Computed values

| compound | system | functional | phonon resistivity ρph perpendicular to c at T = 300 K [μΩ-cm] | ρc (phonon-limited, 300 K) [μΩ-cm] | total EPC strength λ | electron mean free path λ (300 K) [nm] | experimental value |
|---|---|---|---|---|---|---|---|
| rutile-type ruthenium dioxide | (001) in-plane biaxial strain of -1.5% | DFT (r2SCAN) | 26.15 | 33.14 | 0.484 | 6.404 | unstrained RuO2 (P42/mnm): resistivity 36 μΩ cm (along c, 295 K, AC four-probe); unstrained RuO2 (rutile, P42/mnm): resistivity 35.2 μΩ cm (300 K) |